Simulation summary

Within rVV10, α-Ce3Al is found to have a longitudinal velocity of sound of 3.26 km/s, a transverse sound velocity of 1.76 km/s and a Debye temperature (ΘD) of 193 K.

Measurements on Tl2SeO4 (Pnma) find a volume of 18.91 Å³/atom (diffraction). Within revPBE, thallium selenate (space group Pnma, no. 62) (remark: it relaxed far from the starting structure) is found to have an atomic volume of 32 Å³ per atom.

In experiments on CsCeCdSe3 (Cmcm), the band gap is 2.4 eV (orthorhombic). CsCeCdSe3 (space group Cmcm) (on the r2SCAN+rVV10 structure) was studied in r2SCANh, where its computed Eg equals 2.7 eV.

When Mg2Pb (Fm-3m) is measured, the shear modulus is 28.4 GPa (Voigt average from measured stiffnesses), the Young's modulus is 68.2 GPa, the Poisson's ratio is 0.21, the C11 is 71.7 GPa and the C12 is 22.1 GPa. Within revPBE, antifluorite magnesium plumbide is found to have a shear modulus (isotropic average) of 21.8 GPa, a polycrystalline Young's modulus E of 53.5 GPa, a Poisson's ratio of a randomly oriented polycrystal of 0.228, a second-order elastic constant C11 of 56.8 GPa, a second-order elastic constant C12 of 20.8 GPa and a second-order elastic constant C13 of 20.8 GPa.

Measurements on ZrO2 (P42/nmc) find an electronic permittivity of 4.9 (tetragonal, average over directions). ZrO2 (space group P42/nmc) was studied in RPBE, where its ion-clamped dielectric constant equals 5.42.

Within vdW-DF-cx, SrCu2O2 (space group I41/amd, no. 141) is found to have an E_form of -1.5 eV per atom.

When Pb2(VO)3(SeO3)5 (orthorhombic) is measured, the band gap is 3.14 eV. Pb2(VO)3(SeO3)5 (space group Pnma, no. 62) was studied in PBE0, where its computed Eg equals 4.8 eV.

Within B3LYP, zircon-type holmium phosphate (remark: 4f levels left out) is found to have a computed minimum direct band gap of 8.20 eV.

Experiment gives SnSe (Pnma) an electronic permittivity of 16 (single crystal, along c, 295 K, far-infrared reflectance). alpha-SnSe (space group Pnma) was studied in r2SCAN+rVV10, where its ion-clamped dielectric constant equals 15.1.

Experimentally, Ba(IO3)2·H2O (C2/c) has a volume of 14.91 Å³/atom (diffraction). Ba(IO3)2·H2O (space group C2/c, no. 15) was studied in rev-vdW-DF2, where its atomic volume equals 15 Å³ per atom.

Within RPBE, hexagonal chromium monohydride is found to have a net spin moment of 0.0 Bohr magnetons per atom.

Within RPBE, Cs2W3O9(TeO3) (space group P63) (remark: it relaxed far from the starting structure) is found to have a shear modulus (isotropic average) of 16.2 GPa, a polycrystalline Young's modulus E of 42.1 GPa, a Poisson's ratio of a randomly oriented polycrystal of 0.298, a second-order elastic constant C11 of 105 GPa, a second-order elastic constant C12 of 48.6 GPa and a second-order elastic constant C13 of 16.4 GPa.